Calculated properties

When HfNi2As2 [P-3m1] is calculated with HISS, the N(E) within ~0.2 eV of E$_F$ is 0.324 states/eV per atom. When Ag substituting for Al in NbRu2Al [Fm-3m] (25% Ag) is calculated with WC, the N(E) within ~0.4 eV of E$_F$ is 0.556 states/eV per atom. We ran HSE06@PBE on the (110) surface of anatase-type ZrO2 [I41/amd] (4.2 Å film) and found that its calculated energy band gap is 4.70 eV. Experiment gives bulk ZrO2 (P21/c) a band gap of 5.5 eV. When Sr$_2$Pd$_5$Au$_5$ [No. 47] is calculated with PBEsol, the N(E) within ~0.4 eV of E$_F$ is 0.483 states/eV per atom. We ran r2SCAN on the neutral hydrogen interstitial in SrAuZnGa$_2$ [No. 119] (25-atom host supercell) and found that its N(E) within ~0.4 eV of E$_F$ is 0.378 states/eV per atom. When the (010) surface of Pb3S2Te [C2/c] (19.5 Å film) is calculated with LDA (remark: doubtful: it includes the strain energy of another functional's geometry), the surface energy per unit area is 0.43 J m⁻². We ran PBEsol on a neutral Ir-on-Pt antisite in La8RuIrPt2 [P2/m] (24-atom cell) and found that its N(E) within ~0.4 eV of E$_F$ is 0.991 states/eV per atom. We ran r2SCAN+D3(BJ) on a nanosheet of Bi$_2$PoSe$_2$ [No. 160] (3L) and found that its mean NN distance is 3.005 Å, its vertical height h between the lowest and highest atoms is 27.14 Å and its mean interlayer distance is 10.00 Å. When ruthenium substituting for iron (13-fold site) in Fe$_5$Al$_8$ [No. 217] (1/10 substitution) is calculated with PBEsol, the N(E) within ~0.4 eV of E$_F$ is 0.547 states/eV per atom, the spin polarisation in the vicinity of the Fermi level is -47.86 %, the total spin magnetic moment of the cell is 14.18 μB and the maximum local spin moment is 2.041 μB. We ran LAK on Li4Bi4SeS3 [Cm] (remark: doubtful: it includes the strain energy of another functional's geometry) and found that its ΔH$_f$ is -0.79 eV per atom. We ran HSE06 on a neutral iridium vacancy in CaYIr$_2$Ga [No. 5] (relative to the pure elements, supercell of 35 atoms) (remark: doubtful: it includes the strain energy of another functional's geometry) and found that its formation energy E$_f$ is 1.87 eV. We ran PBEsol on WCr$_3$Al$_2$C$_2$ [No. 156] and found that its ΔH$_f$ is -0.18 eV per atom. We ran r2SCAN on a (100) slab of LaRuGe [No. 129] (8.6 Å thick film) and found that its mean NN distance is 2.599 Å, its separation of the film's two opposite outermost atomic planes is 7.031 Å and its closest atom–atom distance is 2.471 Å. We ran r2SCAN-L on Zr$_2$MoWSi$_2$ [No. 12] and found that its N(E) within ~0.4 eV of E$_F$ is 0.493 states/eV per atom. We ran PBEsol on a (110) slab of Hf$_3$MnIr$_2$ [No. 123] (4.6 Å thick film) (remark: doubtful) and found that its N(E) within ~0.2 eV of E$_F$ is 0.870 states/eV per atom and its spin polarisation in the vicinity of the Fermi level is -23.86 %. When a (11$\bar{2}$0) slab of Ti$_6$Ta$_2$Mo [No. 147] (15.7 Å thick film) is calculated with rev-vdW-DF2, the N(E) within ~0.2 eV of E$_F$ is 1.247 states/eV per atom.